Computed values

With rVV10, we obtain for trigonal HfAs2O6F2 (P-3m1) a lowest optical phonon at the zone centre (negative if imaginary) of -45.77 cm⁻¹.
With HSE, we obtain for Ti3Mo2Rh (P4/mmm) a density of states within about 0.2 eV of the Fermi level of 0.744 states/eV per atom.
Calculations on tetragonal SrY3Zn2 (P4/mmm) with PET-OMAD-S (machine-learned potential) yield a volume of 27.5 Å³ per atom.
Calculations on trigonal HfRuBr6 (P-31m) with PBEsol+DMFT yield a largest lasting moment of a d shell in the paramagnet of 0.035 μB and a largest instantaneous moment of a d shell of 1.145 μB.
Calculations on delafossite CuGaO2 (R-3m) (+1% biaxial strain in the (10-10) plane) with GGA-PBEsol yield a volume of 11.0 Å³ per atom. Experiment gives unstrained CuGaO2 (R-3m) a volume of 11.32 Å³/atom (diffraction).
Calculations on W5Mo4 (I4/mmm) with MACE-MPA-0 (machine-learned potential) yield a lowest optical phonon at the zone centre (negative if imaginary) of 112.9 cm⁻¹.
With GGA-PBEsol, we obtain for monoclinic Ba2Cu3AgO4 (C2/m) (at 4.5 GPa) a lowest optical phonon at the zone centre (negative if imaginary) of 14.54 cm⁻¹.
Calculations on monoclinic ordered Mg0.5Zn0.5Se (Cm) with GGA-PBEsol yield a mean electronic relative permittivity of 5.927 and a long-wavelength refractive index (mean over directions) of 2.435.